Simulation summary

compound & symmetry & case & measured & theory & remark & result \\
\hline
La2SeSHF & P-6m2 & 2 + 2 superlattice & - & DFT (r2SCAN) & - & electron band mass 0.46 m0 \\
InCuSiS4 & I-4 & - & - & DFT (r2SCAN) & - & electron band mass 0.29 m0 \\
monoclinic Lu2O3 & C2/m & - & Lu2O3 (Ia-3): highest zone-centre phonon = 612 cm⁻¹ (Raman) & LC-ωPBE & without LO-TO splitting & highest phonon wavenumber at q = 0 (without LO–TO splitting) 651 1/cm \\
SnHf4PN2 & P-6m2 & - & - & HISS & - & calculated band-gap energy 0.00 eV \\
rutile (TiO2) & - & - & - & BEEF-vdW & - & energy difference ΔE relative to the anatase polymorph 23.89 meV/atom \\
zirconium tin platinum selenide Zr2SnPtSe8 & P3m1 & +1% biaxial strain in the (0001) plane & - & r2SCAN+D3(BJ) & without LO-TO splitting & highest phonon wavenumber at q = 0 (without LO–TO splitting) 261 1/cm \\
intermetallic Pd4AuIn & C2/m & - & - & PET-MAD-S 1.6 (machine-learned potential) & - & Hill shear modulus 42.84 GPa; Hill Young's modulus E_H 116.9 GPa; Hill-averaged Poisson ratio 0.364; aggregate compressional wave velocity V_P 3.974 km/s; transverse acoustic velocity v_T in polycrystalline form 1.838 km/s; θ_D from elastic constants 244.1 K \\
ordered Al0.5Ga1.5Se3 & Cm & - & - & hybrid DFT (HSE06) & - & calculated band-gap energy 2.80 eV \\
Pd5Ag3 & Cmmm & -0.8% uniaxial strain along [010] & - & WC & - & calculated band-gap energy 0.00 eV \\
palladium boride PdB4 & R-3m & - & - & hybrid DFT (HSE06) & - & V/N 8.1 A^3/atom \\
Na2TiF6 & P-62m & on the lattice of Na2ZrF6 & unstrained Na2TiF6 (P321): refractive index = 1.412 (at 589 nm, least principal value) & DFT (PBEsol) & - & direction-averaged optical dielectric constant 2.689; long-wavelength index of refraction (isotropic average) 1.640; refractive index difference n_e − n_o 0.159 \\
Al3B2As5 & R3m & on the lattice of Al3B2P5 & - & PBE0+SOC & - & calculated smallest direct gap 2.307 eV \\
Zr3GeO8 & P-43m & on the lattice of Zr3SnO8 & - & DFT (r2SCAN) & - & calculated smallest direct gap 4.362 eV \\
hafnium thorium fluoride HfThF8 & I-4m2 & - & - & hybrid DFT (HSE06) & - & calculated smallest direct gap 9.293 eV \\
GeO & Imm2 & - & - & optPBE-vdW & without LO-TO splitting & highest phonon wavenumber at q = 0 (without LO–TO splitting) 591 1/cm \\
intermetallic Ca2Ag3Au & R-3m & - & - & hybrid DFT (HSE06) & - & bulk modulus K 58 GPa \\
PtLaGe2As & I4mm & - & - & DFT (PBEsol) & - & bulk modulus K 105 GPa \\
cubic Y2O3 & Ia-3 & - & band gap = 5.6 eV (approximate) & hybrid DFT (HSE06) & - & calculated band-gap energy 5.69 eV \\
Ga4In3P6As & R3m & - & - & DFT (PBEsol) & - & minimum optical phonon frequency ω_min at the Γ point (imaginary modes negative) 34.12 1/cm \\
intermetallic NbNi6Ga & P4/mmm & - & - & DFT (PBEsol) & - & electronic density of states near the Fermi level (within about 0.2 eV) 0.220 states/eV per atom; Hill shear modulus 105.2 GPa; Hill Young's modulus E_H 272.3 GPa; elastic stiffness c11 322.0 GPa; elastic stiffness c12 168.8 GPa; elastic stiffness c13 173.6 GPa \\
Bi2CdZn3P2N8 & P1 & on the lattice of Zn3CdIn2P2N8 & - & PET-MAD-S 1.6 (machine-learned potential) & without LO-TO splitting & highest phonon wavenumber at q = 0 (without LO–TO splitting) 950 1/cm \\
HgAg2SiS2Se2 & Fmm2 & - & - & PET-OMAD-S (machine-learned potential) & - & bulk modulus K 58 GPa \\
ZnAu2GeTe4 & I-4 & - & - & DFT (PBEsol) & - & E_form -0.09 eV/atom \\
Zn2GeSiAs4 & I-4 & - & - & DFT (r2SCAN) & - & a 5.640 Å; cell length c 11.06 Å; calculated density 5.014 g/cc; avg. NN distance r_NN 2.397 Å; average distance d_avg from As to the 4 nearest atoms 2.427 Å \\